Computed values

1. rhombohedral AlGaO3 (R32), neutral O vacancy (VO) (site 1 of 2), 40-atom supercell, elemental reference states: MACE-MPA-0 (machine-learned potential) formation enthalpy 6.72 eV
2. B2 MnV: DFT (LDA) density of states within about 0.2 eV of the Fermi energy 0.344 states/eV per atom, average Fermi velocity 5.427 10⁵ m/s
3. ScInN2 (C2/m), (010) surface, 6.4 Å film: PET-MAD-S 1.6 (machine-learned potential) surface energy per unit area 2.24 J m-2
4. HfPtBi (I4mm): SevenNet-0 (machine-learned potential) average volume per atom 23.1 Å³/atom
5. monoclinic silver tetrachloroaluminate (C2/m), 2D sheet, 3-layer: HSE06@PBE VBM depth below vacuum 7.67 eV
6. orthorhombic ZnCd3S2Te2 (Cmm2), neutral Cd vacancy (VCd) (site 1 of 2), 32-atom supercell, elemental reference states: DFT-r2SCAN formation enthalpy 2.67 eV
7. Sr3Ca, (111)-oriented film, approximately 14 Å thick: DFT-PBE (remark: doubtful) density of states within about 0.2 eV of the Fermi energy 1.256 states/eV per atom
8. rhombohedral Sn4As3 (R-3m): PET-OMat-S (machine-learned potential) average volume per atom 26.3 Å³/atom; vs experimental value: volume 24.76 Å³/atom (diffraction)